Computed values

## AgYGe (#194)
HISS results
volume: 21 Å³/atom

## Ni3Co3Ir2 (#31), 2/2 superlattice
r2SCAN results
volume: 12 Å³/atom

## SnCu2ZrHfSiP2 (#25), 1/1 superlattice
PET-MAD-S 1.6 (machine-learned potential) results
volume: 16 Å³/atom

## InScK2O4 (#164), 1/1 superlattice
PBEsol results
volume: 14 Å³/atom

## V4Mo2MnFe (Pmm2)
HSE06 results
volume: 13 Å³/atom

## Zr4S5Se2Te (#156)
r2SCAN+D3(BJ) results
volume: 25 Å³/atom

## HfMn4Zn (F-43m)
PBEsol results
volume: 13 Å³/atom

## Sc4Te2SeS (#160), 2/2 superlattice
PBEsol results
volume: 21 Å³/atom

## Pb2Ag4Se3S3 (#8), 2/2 superlattice
PBEsol results
volume: 26 Å³/atom

## Al2Ni4Ru2C (#123)
PET-OMat-S (machine-learned potential) results
volume: 12 Å³/atom

## MoReB2 (#13), 2/2 superlattice
MACE-MPA-0 (machine-learned potential) results
volume: 10 Å³/atom

## AlCdZnRh4Ti (#99), 2/2 superlattice
r2SCAN results
volume: 14 Å³/atom

## MoTaC2 (#187), 3/3 superlattice
MACE-MPA-0 (machine-learned potential) results
volume: 11 Å³/atom

## CoNiZr4 (#97)
PBEsol results
volume: 18 Å³/atom

## CuNi3Ca2SiGe (#156), 2/2 superlattice
HSE06 results
volume: 17 Å³/atom

## Ir2TeSeF2 (#156), 2/2 superlattice
r2SCAN+D3(BJ) results
volume: 18 Å³/atom

## chalcopyrite CuBS2
rSCAN results
volume: 14 Å³/atom

## NiAs-type AlP (#194)
PET-MAD-S 1.6 (machine-learned potential) results
volume: 16 Å³/atom

## KBrF (I4/mmm)
PET-MAD-S 1.6+D3(BJ) (machine-learned potential) results
volume: 23 Å³/atom

## Fe3W (#63)
EAM (force field) results
volume: 12 Å³/atom

## chalcopyrite CuGaTe2 (I-42d)
PBEsol results
volume: 27 Å³/atom

## Pd3Pt2Co2Fe (#129), 2/2 superlattice
SOGGA results
volume: 13 Å³/atom

## BGe2As (#122)
PET-MAD-S 1.6 (machine-learned potential) results
volume: 18 Å³/atom

## Bi2Ru3Ti2 (#160)
PBEsol results
volume: 17 Å³/atom

## AgAlGaS3Br (Cm), 1 + 1 superlattice
PET-OMAD-S (machine-learned potential) results
volume: 23 Å³/atom

## ZnIrVMg (#216)
SG4 results
volume: 14 Å³/atom

## hexagonal Gd2O3 (P-3m1)
SevenNet-l3i5 (machine-learned potential) results
volume: 15 Å³/atom
measured: Gd2O3 (Ia-3): volume = 15.80 Å³/atom (293 K, diffraction)

## Co2Mn (#69)
PBEsol results
volume: 11 Å³/atom

## NiIr3La2P4 (#115)
r2SCAN results
volume: 17 Å³/atom

## Co2AgAl (P4/mmm)
MACE-MPA-0 (machine-learned potential) results
volume: 13 Å³/atom

## CaSrGe2N2 (#99), 1/1 superlattice
vdW-DF3-opt1 results
volume: 17 Å³/atom

## AgAuIn2 (P21/c), 2 + 2 superlattice
PBEsol results
volume: 20 Å³/atom